Calculated properties

Calculations on a Hf-for-Ca substitution in CaAu2Al (space group P6_3/mmc, #194) (1 of 8 replaced) with SCAN yield a N(E) within ~0.4 eV of E_F of 0.352 states/eV per atom.
With LDA, we obtain for a Li-for-Ru substitution in Ru2Al3 (space group I4/mmm, #139) (doped with 10% lithium) a N(E) within ~0.4 eV of E_F of 0.328 states/eV per atom.
Calculations on a P-for-Se substitution (next to 2 Cd and 2 Hg) in Cd2HgSe2Te (space group Cm, #8) (1 of 12 replaced) with PBEsol yield a substitution energy of 1.45 eV.
With PBEsol, we obtain for In2BiSe3S (space group C2/m, #12) an enthalpy of formation of -0.40 eV/atom.
Calculations on a C-for-N substitution in pyrite-type GeN2 (1 of 16 replaced) with HSE06 (remark: doubtful: it includes the strain energy of another functional's geometry) yield a substitution energy of 2.00 eV.
Calculations on U2Pd2Sn (space group P4/mbm, #127) with GAM yield a N(E) within ~0.2 eV of E_F of 2.422 states/eV per atom, an electron spin polarization in an energy window around E_F of 71.14 % and a maximum atom-resolved spin moment of 2.628 Bohr magnetons. In experiments on U2Pd2Sn (P4/mbm), the ordered moment is 2 μB (for U, 10 K, neutron diffraction).
With HSE03, we obtain for a (001) surface slab of Ag4Cu5 (parent-cubic {531} orientation, thickness of about 12 Å, with replacement of the outermost silver by aluminum) a calculated VBM–CBM gap of 0.00 eV.
Calculations on Sn3Ge13 (space group Cm, #8) with r²SCAN yield a lattice parameter along the a axis of 7.157 Å, a lattice constant b of 4.125 Å and a c-axis lattice parameter of 27.33 Å.